Simulation summary

According to HSE06@PBE, a (110)-oriented slab of HgTe (mercury telluride) (thickness ≈ 12 Å, S substituted for the outermost Te) has a computed energy band gap of 0.5 eV.

According to DFT-PBEsol, Sr$_3$ZrTiRuO$_9$ (P3m1) has a computed energy band gap of 0.0 eV.

According to DFT (LDA), HfZrBr$_4$Cl$_4$ (P2) has a computed energy band gap of 2.7 eV.

At the DFT-HSE06 level, Sn$_4$S$_5$TeSe$_2$ (Cm) shows a computed energy band gap of 0.6 eV.

At the PBE0@PBE level, AlN (aluminum nitride) (P-6m2) shows a computed energy band gap of 3.6 eV. When AlN (wurtzite, P63mc) is measured, the band gap is 6.2 eV (300 K, direct).

At the B3LYP level, SrCaTi2O6 (Fm-3m) shows a computed energy band gap of 3.7 eV.

According to DFT (LDA), PbZnSSe (P3m1) (remark: doubtful: the cell's symmetry or starting geometry may have kept it from a lower structure) has a computed energy band gap of 0.0 eV.

According to HSE06@PBE, the (11-20) surface of HfSiC2 (P63mc) (5.0 Å film) has a computed energy band gap of 0.9 eV.

According to DFT-PBEsol, the (010) facet of Ge$_2$Sb$_2$Te$_5$ (GST) (Cm) (d$_{slab}$ = 6.1 Å) has a computed energy band gap of 0.7 eV. In the lab, bulk Ge2Sb2Te5 (amorphous) shows an optical gap of 0.7 eV (optical absorption).

According to DFT-PBEsol, the (11-20) surface of In2AlAs3 (P3m1) (8.4 Å film) has a computed energy band gap of 1.1 eV.

According to HSEsol, Si (silicon) (Cmcm) has a computed energy band gap of 0.9 eV. Experimentally, Si (diamond-type) has a band gap of 1.1 eV (indirect).

At the DFT (LDA) level, Ti$_2$CrN$_3$(10-10) (P-3m1) (d$_{slab}$ = 5.1 Å) shows a computed energy band gap of 0.0 eV.

According to DFT-PBEsol, the (11-20) facet of InN (indium nitride) (d$_{slab}$ = 7.1 Å) has a computed energy band gap of 0.5 eV. Experimentally, bulk InN (P63mc) has a band gap of 0.68 eV (300 K, direct).

According to DFT-PBEsol, GaAlO3 (R32) has a computed energy band gap of 4.0 eV. In experiments on GaAlO3 (alloy, R-3c), the band gap is 6.45 eV (film, XPS energy-loss onset).

At the DFT-PBEsol level, a (0001)-oriented slab of TaGe$_2$ (tantalum digermanide) (thickness ≈ 9 Å) shows a computed energy band gap of 0.0 eV.

According to DFT-r2SCAN, the (110) surface of MgTe (Fm-3m) (8.4 Å film) has a computed energy band gap of 1.4 eV. When bulk MgTe (phase not stated) is measured, the band gap is 3.49 eV.

At the DFT-HSE06 level, cubic double perovskite Cs$_2$InBiCl$_6$ shows a computed energy band gap of 1.9 eV.

At the DFT-HSE06 level, Pb$_4$CdSTe$_4$ (R3m) shows a computed energy band gap of 1.0 eV.

At the DFT-r2SCAN level, Pd$_2$TeS$_3$(001) (P2$_1$) (d$_{slab}$ = 12.4 Å) shows a computed energy band gap of 0.0 eV.

According to DFT-PBE, wurtzite-derived magnesium germanium nitride has a computed energy band gap of 2.8 eV. In the lab, MgGeN2 (Pna21) shows a band gap of 4.28 eV (film, optical transmittance).

At the vdW-DF-cx level, the (11-20) surface of TiRh (R-3m) (5.9 Å film) shows a computed energy band gap of 0.0 eV. In the lab, bulk TiRh (phase not stated) shows a band gap of 0 eV (a metal, no gap).

At the PBE+D3(BJ) level, a 2D sheet of In$_2$SbBi (P4mm) (1-layer slab) shows a computed energy band gap of 0.0 eV.

At the DFT-PBE level, SiC (silicon carbide) (R-3m) shows a computed energy band gap of 0.4 eV. Measurements on SiC (α, P63mc) find a band gap of 3.0 eV (300 K).

According to DFT (LDA), wurtzite cadmium telluride(10-10) (d$_{slab}$ = 8.1 Å) has a computed energy band gap of 1.2 eV. Experimentally, CdTe (wurtzite, P63mc) has a band gap of 1.53 eV (nanostructure, micro-photoluminescence).